Simulation summary

[r2SCAN] Li7RhPbSi (lithium rhodium lead silicide) (Amm2): heat of formation = -0.34 eV per atom
[r²SCAN+rVV10] NaGaI4 (sodium gallium iodide) (Pmn21): calculated E_gap = 2.78 eV
[r2SCAN] CaAlCH (P4/nmm): magnetic moment = 0.00 μB per atom
[DD-r²SCANH with spin-orbit coupling] LuYB2O6 (P-1): lowest direct band-to-band transition energy minus band gap in DD-r2SCANH = 0.04 eV
[r²SCAN+rVV10] RbKWO4 (rubidium potassium tungsten oxide) (C2/m): heat of formation = -2.38 eV per atom
[PBE, for the best-conducting or the mean polarisation] LiMg2In (Fm-3m), wavelength: 250, thickness: 10: Epl of the lowest plasmon mode (best-conducting or average polarization) = 10.71 eV
[LDA] BaPdPtZn2 intermetallic (I4mm): mass per unit volume = 9.60 g/cm3, electronic density of states at the Fermi level N(EF) = 0.37 per eV per atom
[r2SCAN] EuS2 (europium sulfide) (P21/c): heat of formation = -1.67 eV per atom
[r²SCAN+rVV10 with independent particles and HSE06's gap, at long wavelengths] NbOClF (C2), gap: HSE06, wavelength: 459, thickness: 500: zero-frequency IPA refractive index n(0) = 2.14, long-wavelength birefringence in the independent-particle approximation = 0.423
[RPBE] β-lithium aluminum hydride, compare: structure: V0 (RPBE) = 9.52 Å³/atom, E_form (GGA-RPBE) = -0.079 eV per atom [lab value: LiAlH4 (P21/c): volume = 11.47 Å³/atom (diffraction), formation enthalpy = -116.3 kJ/mol (298.15 K)]
[HSE06 with spin-orbit coupling] Cu2CdSiSe4 (Pmn21): calculated E_gap = 1.57 eV
[HSE06] UOCl4 (I4/m): calculated E_gap = 2.89 eV
[HSE06] pyrite-type tin dioxide: calculated Eg^dir = 2.68 eV [lab value: SnO2 (P42/mnm): band gap = 3.54 eV]
[r²SCAN+rVV10] K2NaLi2Bi4 intermetallic (I4/mmm): calculated E_gap = 0.00 eV
[r²SCAN+rVV10] ReO2I2 (I4/mmm): energy per unit area required to peel a layer from the bulk = 20.8 meV Å⁻²
[r²SCAN+rVV10] Rb3Au3As2 (rubidium gold arsenide) (R-3m): mass per unit volume = 7.09 g/cm3, atomisation energy per atom = 3.05 eV per atom